First-principles data

HfMoCN (space group P3m1) | PBEsol | enthalpy of formation: -0.54 eV per atom
C6H3F3 (space group C2/c) | OFR2 | computed minimum direct band gap: 4.618 eV
Sr2Pd3Sb4 (space group P-4m2) | HSE06 (remark: doubtful: it includes the strain energy of another functional's geometry) | enthalpy of formation: -0.86 eV per atom
Ba2LaRhO6 (space group C2/m) | r2SCAN | crystal density: 6.526 g/cm³ | mean nearest-neighbour distance: 2.162 Å | unit-cell edge length a: 10.44 Å | b lattice parameter: 6.013 Å | c-axis lattice parameter: 6.085 Å | lattice angle β of the conventional cell: 125.3 degrees
CH3F (space group P2_1/c) | HSE06+D3 | electron effective mass m*: 1.06 m₀
AlGaPSb (space group Pm) | PBEsol | enthalpy of formation: -0.23 eV per atom
cadmium polonide (space group F-43m) | PBEsol+SOC | enthalpy of formation: -0.11 eV per atom
Al3B3Sb4As2 (space group P3m1) | r2SCAN | atomic volume: 21.8 Å³/atom
Ga3B2As4Sb (space group Cm) | BEEF-vdW | mh* (harmonic average over directions): 0.141 m₀
VMoNi8 (space group P4/m), +1.6% uniaxial strain along [100], other dimensions held | r2SCAN | computed electronic band gap: 0.00 eV
FeTi2Si2 (space group Immm), strained +3% in shear between [001] and [010] | r2SCAN | mean nearest-neighbour distance: 2.370 Å | distance from silicon to the closest atom in its first coordination shell: 2.234 Å | longest Si–X distance (X = first-shell neighbor): 2.689 Å
In4P (space group P-3m1) | r2SCAN | enthalpy of formation: -0.06 eV per atom
Mn2CoNi9 (space group P4/mmm) | MEAM (force field) | shear modulus (VRH average): 78.15 GPa | isotropic Young's modulus in the Voigt–Reuss–Hill (VRH) scheme: 205.1 GPa | elastic stiffness coefficient c11: 250.0 GPa | elastic stiffness coefficient c12: 147.9 GPa | elastic stiffness coefficient c13: 148.3 GPa | elastic stiffness coefficient c33: 249.7 GPa
Ag3AsS4 (space group Pmn21) | r2SCAN | atomic volume: 22.5 Å³/atom [measured: volume = 22.33 Å³/atom (diffraction)]
LaPt3B (space group P4mm) | PBEsol | density of states N(E) averaged over approximately EF ± 0.2 eV: 0.132 states/eV per atom | shear modulus (VRH average): 67.50 GPa | isotropic Young's modulus in the Voigt–Reuss–Hill (VRH) scheme: 180.7 GPa | elastic stiffness coefficient c11: 262.4 GPa | elastic stiffness coefficient c12: 157.8 GPa | elastic stiffness coefficient c13: 141.6 GPa
BaSr2Bi2O6 (space group I4/mmm) | PBEsol | softest optical mode frequency at q = 0 (negative if unstable): -74.35 1/cm
α-carbon monoxide (space group P2_13) | r²SCAN+D3(BJ) | atomic volume: 19.9 Å³/atom
YAl2B5N8 (space group P3m1) | r²SCAN+D3(BJ) | atomic volume: 11.0 Å³/atom
Co3Pd5 (space group P4/mmm) | PBEsol | elastic stiffness coefficient c44: 118.6 GPa | Hill-averaged Poisson ratio: 0.310 | isotropic aggregate VP: 5.442 km/s | polycrystalline shear wave velocity: 2.856 km/s | elastic-constant Debye temperature TD: 402.6 K
Hf2SiNi4Ge4 (space group Immm) | PBEsol | elastic-constant Debye temperature TD: 365.4 K
Ge3Si3N8 (space group P-6) | PBEsol | computed electronic band gap: 3.19 eV
MoPd3Si5 (space group P3m1), with the lattice vectors of MoNi3Si5 | AM05 | density of states N(E) averaged over approximately EF ± 0.2 eV: 0.401 states/eV per atom
Mn3IrRhSe8 (space group Cm) | PBEsol (remark: not the ground state) | density of states N(E) averaged over approximately EF ± 0.4 eV: 0.459 states/eV per atom | electron spin polarization in an energy window around EF: -8.41 % | maximum atom-resolved spin moment: 4.158 μB
K2CdH4 (space group I4/mmm), with the lattice vectors of K2MgH4 | PBEsol | computed minimum direct band gap: 2.776 eV
MoAu4 (space group C2/m), +1% biaxial strain parallel to (010) | PET-OMat-S (machine-learned potential) | elastic strain energy: 0.829 meV/atom | half-trace of the in-plane stress tensor (compression negative): 0.673 GPa
C9H11ClN2O (space group P-1), pressurized to 2 GPa | r²SCAN+D3(BJ) | computed electronic band gap: 2.77 eV
TaAg (space group P4/nmm) | r2SCAN | enthalpy of formation: 0.31 eV per atom
K2NiPbO4 (space group P2/m), NSP calculation | AM05+U (remark: doubtful: so small a gap may close between the k-points) | computed electronic band gap: 0.03 eV
TlSe-type In0.5Ga0.5Se | HSE06 | atomic volume: 26.2 Å³/atom
Sc5Pt4Li (space group P4/mmm), -0.8% biaxial strain parallel to (001) | PET-OMAD-S (machine-learned potential) | atomic volume: 17.6 Å³/atom
GaAl5SbAs5 (space group Pmm2), strained +3% in shear between [100] and [010] | r2SCAN (remark: doubtful) | electron effective mass m*: 0.30 m₀
SrRu2Se6 (space group P-31m) | optB88-vdW | density of states N(E) averaged over approximately EF ± 0.2 eV: 0.428 states/eV per atom